{"compound": "CdSiO₃", "space_group": "No. 12", "system": "at 6 GPa", "lab value": "CdSiO3 (phase not stated) at ambient pressure: density 4.928 g/cm³", "method": "GGA-PBE", "unit-cell parameter a [Å]": 12.73, "unit cell dimension b [Å]": 2.869, "c [Å]": 6.031, "density ρ [g/cm^3]": 5.887, "average nearest-neighbor distance [Å]": 1.808}
{"compound": "Ir2Pd", "space_group": "I4/mmm", "system": "+0.8% biaxial strain in the (001) plane", "method": "GGA-PBEsol", "unit-cell parameter a [Å]": 2.742, "c [Å]": 11.46, "density ρ [g/cm^3]": 18.93, "average nearest-neighbor distance [Å]": 2.675, "min. Pd–1NN distance [Å]": 2.742, "maximum first-shell Pd–neighbour separation r_max [Å]": 2.762}
{"compound": "FeNbTe₄", "space_group": "No. 6", "system": "(001)-plane biaxial strain: +3%", "method": "rev-vdW-DF2", "unit-cell parameter a [Å]": 6.425, "unit cell dimension b [Å]": 3.747, "c [Å]": 12.62, "density ρ [g/cm^3]": 7.220, "average nearest-neighbor distance [Å]": 2.665, "min. Fe–1NN distance [Å]": 2.493}
{"compound": "beta-Y₂Si₂O₇", "system": "(100)-plane biaxial strain: +1.6%", "lab value": "Y2Si2O7 (C2/m): a = 6.9, b = 8.98, c = 4.72 Å (on the paper's own axes); unstrained Y2Si2O7 (keiviite, monoclinic, thortveitite group, C2/m): density 4.05 g/cm³", "method": "GGA-PBE", "unit-cell parameter a [Å]": 6.843, "unit cell dimension b [Å]": 9.208, "c [Å]": 4.858, "density ρ [g/cm^3]": 3.848, "average nearest-neighbor distance [Å]": 1.763, "min. Y–1NN distance [Å]": 2.269}
{"compound": "Fe₂Co₂PtNi", "space_group": "No. 99", "method": "GGA-PBE", "unit-cell parameter a [Å]": 2.869, "c [Å]": 8.837, "density ρ [g/cm^3]": 11.04, "average nearest-neighbor distance [Å]": 2.456, "min. Ni–1NN distance [Å]": 2.400, "maximum first-shell Ni–neighbour separation r_max [Å]": 2.869}
{"compound": "HgZnS₂", "space_group": "No. 186", "system": "at 3 GPa", "method": "r²SCAN", "unit-cell parameter a [Å]": 3.909, "c [Å]": 26.25, "density ρ [g/cm^3]": 6.309, "average nearest-neighbor distance [Å]": 2.355, "min. S–1NN distance [Å]": 2.284, "maximum first-shell S–neighbour separation r_max [Å]": 2.515}
{"compound": "B2 RhAl", "space_group": "No. 221", "system": "at 5 GPa", "lab value": "RhAl (CsCl type, Pm-3m) at ambient pressure: a = 2.98 Å; RhAl (Pm-3m) at ambient pressure: density 8.1 g/cm³ (X-ray)", "method": "r²SCAN", "unit-cell parameter a [Å]": 2.956, "density ρ [g/cm^3]": 8.351, "average nearest-neighbor distance [Å]": 2.560, "min. Rh–1NN distance [Å]": 2.560, "maximum first-shell Rh–neighbour separation r_max [Å]": 2.560, "relative volume change [%]": -2.182}
{"compound": "Ba₂SrTi₃O₉", "space_group": "No. 65", "system": "at 4 GPa", "method": "r²SCAN", "unit-cell parameter a [Å]": 5.579, "unit cell dimension b [Å]": 16.72, "c [Å]": 3.941, "density ρ [g/cm^3]": 5.871, "average nearest-neighbor distance [Å]": 2.127}
{"compound": "Er₅Co₂Al₂", "space_group": "No. 55", "method": "GGA-PBE", "unit-cell parameter a [Å]": 6.980, "unit cell dimension b [Å]": 13.79, "c [Å]": 4.108}
{"compound": "GaAl₃O₆", "space_group": "No. 146", "method": "GGA-PBEsol", "unit-cell parameter a [Å]": 4.832, "c [Å]": 13.12, "density ρ [g/cm^3]": 4.631, "average nearest-neighbor distance [Å]": 1.873}
{"compound": "Cr₂RhB₂", "space_group": "No. 58", "method": "GGA-PBE", "unit-cell parameter a [Å]": 7.100, "unit cell dimension b [Å]": 9.233, "c [Å]": 2.944}
{"compound": "antiperovskite Ca₃SnO", "lab value": "a = 4.834 Å (antiperovskite)", "method": "r²SCAN", "unit-cell parameter a [Å]": 4.827, "density ρ [g/cm^3]": 3.765, "average nearest-neighbor distance [Å]": 2.613, "min. Ca–1NN distance [Å]": 2.413, "maximum first-shell Ca–neighbour separation r_max [Å]": 2.413}